HSE06 hybrid DFT predicts that PtS2 (space group Fd-3m, cubic) has a cell volume per atom of 20.7 A^3/atom. In experiments on PtS2 (P-3m1), the volume is 18.26 Å³/atom (diffraction).